DFT results

Crystal; Space group; Case; Functional; Result; lab value
Ag2Mg2AlV3O12; Cc; -; DFT-PBEsol; bulk elastic modulus 114 GPa; -
Sc₂Hf₂ZrSi₃; No. 63; (3 1 2) facet; DFT-r2SCAN; work function Φ 3.65 eV; -
La₅Al₃Ti₃O₁₈; No. 2; -; DFT-HSE06; "computed minimum direct band gap 4.42 eV; D_calc 5.96 g/cm^3; signed distance to the hull of all other phases (positive above) 26 meV per atom"; -
La₆TeI₁₀; No. 2; -; r2SCAN+rVV10; volume per atom 41.4 Å^3/atom; -
Cu₅Al₅GeO₁₂; No. 6; -; r2SCAN+U; ΔE_f -2.29 eV per atom; -
Lu₃AlO₆; No. 148; -; DFT-r2SCAN; bulk elastic modulus 177 GPa; -
InSn₂Bi; No. 59; -; r2SCAN+rVV10; ΔE_f 0.05 eV per atom; -
CsTi₂W₅Bi; No. 129; -; r2SCAN+rVV10; "D_calc 11.38 g/cm^3; signed distance to the hull of all other phases (positive above) 92 meV per atom; cohesion energy 6.23 eV per atom; electronic DOS g(E_F) 0.53 per eV per atom"; -
MgTe; No. 194; -; r2SCAN+rVV10; computed minimum direct band gap 2.04 eV; MgTe (F-43m): band gap 3.6 eV
BaY₃Si₈CN₁₃; No. 143; -; r2SCAN0; ΔE_f -1.48 eV per atom; -
Sr3Sc2Te2O12; R-3; ion: Cu, by: interstitial, directions: 1; r2SCAN (on a learned potential's structures, which DFT didn't relax again where its forces were small, with any size correction from that potential's own relaxations); copper interstitial migration energy along the most favorable pathway 3.68 eV; -
CsCuHfSe3; P21/m; -; DFT-HSE06; "computed minimum direct band gap 1.29 eV; computed band gap with SOC 1.23 eV; D_calc 6.05 g/cm^3; signed distance to the hull of all other phases (positive above) -18 meV per atom"; CsCuHfSe3 (Cmcm): band gap 1.2 eV (powder, diffuse reflectance)